DFT results

[DFT (PBEsol)] Sn (I4/mmm): bulk modulus B = 39 GPa [measured: Sn (I41/amd): bulk modulus = 53 GPa]
[DFT (PBEsol)] Ga3AsSb2 (P3m1): bulk modulus B = 56 GPa
[SevenNet-0 (machine-learned potential)] β-HgS (F-43m): bulk modulus B = 45 GPa [measured: HgS (cinnabar, P3121): bulk modulus = 19.4 GPa (powder, compressibility data)]
[rigid-ion Morse (force field)] ilmenite MgSnO3: bulk modulus B = 150 GPa
[DFT (PBEsol)] BaSnTe2 (R-3m): bulk modulus B = 38 GPa
[PET-OMAD-S (machine-learned potential)] RuP2 (Pnnm), cell parameters taken from RuAs2: bulk modulus B = 95 GPa
[SevenNet-l3i5 (machine-learned potential)] Bi4PO4I (C2/m): bulk modulus B = 47 GPa
[rVV10] CdGe2Br6 (P-3m1): bulk modulus B = 22 GPa
[DFT (PBEsol)] ScNiBi (F-43m), cell parameters taken from YNiBi: bulk modulus B = 60 GPa
[PET-MAD-S 1.6 (machine-learned potential)] Cs3Cl2Br (P-6m2): bulk modulus B = 14 GPa
[r2SCAN meta-GGA] Sc3InN4 (C2/m): bulk modulus B = 205 GPa
[EAM (force field)] TaW6 (I4/mmm): bulk modulus B = 289 GPa
[PET-OMat-S (machine-learned potential)] Co3Pt3Ni2 (Pmm2): bulk modulus B = 168 GPa
[SevenNet-0+D3(BJ) (machine-learned potential)] β-MgCl2: bulk modulus B = 19 GPa
[DFT (PBEsol)] SnSiGe2 (Pmm2): bulk modulus B = 63 GPa
[GFN1-xTB (tight binding)] TaWMo2S8 (Pmm2): bulk modulus B = 58 GPa